Computed values

monoclinic ZnAl2TiS6 (space group #10), no spin | r2SCAN+rVV10 | computed minimum vertical gap between the valence and conduction bands: 0.35 eV
cubic ScAuSi (space group #216) | r2SCANh | computed minimum vertical gap between the valence and conduction bands: 2.06 eV | D_calc: 7.73 g cm⁻³ | E_compound − E_competing phases: 65 meV per atom
cubic K2LiIrH6 (space group #225) | DFT-HSE06 | computed minimum vertical gap between the valence and conduction bands: 3.91 eV | computed band gap in the presence of spin-orbit coupling: 3.55 eV
triclinic NiGe2O5 (space group #2) | DFT-HSE06 | computed minimum vertical gap between the valence and conduction bands: 3.70 eV | D_calc: 5.64 g cm⁻³
FrAcPo2 (space group P63/mmc) | DFT-HSE06 | computed minimum vertical gap between the valence and conduction bands: 2.37 eV | computed band gap in the presence of spin-orbit coupling: 1.49 eV
AuRuF7 (space group P21/c) | HSE06+D3 | computed minimum vertical gap between the valence and conduction bands: 2.27 eV | D_calc: 5.29 g cm⁻³
spinel ZnAl2Se4 | DFT-r2SCAN | computed minimum vertical gap between the valence and conduction bands: 2.19 eV; vs experiment: ZnAl2Se4 (I-4): band gap 3.52 eV (13 K, optical energy gap)
orthorhombic Mg2VO4 (space group #74) | DFT-r2SCAN | computed minimum vertical gap between the valence and conduction bands: 0.87 eV
monoclinic NaPbNdIrO6 (space group #4) | DFT-HSE06 (remark: 4f levels left out) | computed minimum vertical gap between the valence and conduction bands: 1.47 eV
orthorhombic Zn4InP5 (space group #36) | r2SCAN+rVV10 | computed minimum vertical gap between the valence and conduction bands: 1.12 eV
orthorhombic NdYSc2O6 (space group #26) | DFT-r2SCAN (remark: 4f levels left out) | computed minimum vertical gap between the valence and conduction bands: 4.99 eV
gamma-CuBr | DFT-HSE06 | computed minimum vertical gap between the valence and conduction bands: 2.20 eV; vs experiment: band gap 2.91 eV (γ, 298 K, direct)
monoclinic NaCrP2S6 (space group #14) | DFT-HSE06 | computed minimum vertical gap between the valence and conduction bands: 2.86 eV
tetragonal CuZn2AlTe4 (space group #121) | DFT-r2SCAN | computed minimum vertical gap between the valence and conduction bands: 1.64 eV
monoclinic ScMoO4F (space group #15) | DFT-HSE06 | computed minimum vertical gap between the valence and conduction bands: 5.50 eV | D_calc: 3.16 g cm⁻³ | E_compound − E_competing phases: 19 meV per atom
cubic SrI2 (space group #225) | DFT-r2SCAN | computed minimum vertical gap between the valence and conduction bands: 3.60 eV
CsSc(AsO4)F (space group Pna21) | HSEsol | computed minimum vertical gap between the valence and conduction bands: 6.46 eV | D_calc: 4.20 g cm⁻³ | E_compound − E_competing phases: -41 meV per atom
orthorhombic Be2PN3 (space group #36) | DFT-HSE06 | computed minimum vertical gap between the valence and conduction bands: 6.49 eV | D_calc: 3.25 g cm⁻³ | E_compound − E_competing phases: -160 meV per atom
CuTi2N3 (space group R-3m), no spin | DFT-r2SCAN | computed minimum vertical gap between the valence and conduction bands: 1.18 eV
CuTiTeO5 (space group C2/m) | r2SCAN+rVV10 | computed minimum vertical gap between the valence and conduction bands: 0.94 eV
triclinic C16TeS2 (space group #1), no spin | r2SCAN+rVV10 | computed minimum vertical gap between the valence and conduction bands: 0.18 eV
monoclinic NbNF2 (space group #14) | r2SCAN+rVV10 | computed minimum vertical gap between the valence and conduction bands: 2.43 eV
tetragonal Zn2HfGeO6 (space group #132) | DFT-r2SCAN | computed minimum vertical gap between the valence and conduction bands: 2.44 eV
triclinic In2TeS5 (space group #2) | HSE06+D3 | computed minimum vertical gap between the valence and conduction bands: 2.35 eV | D_calc: 4.62 g cm⁻³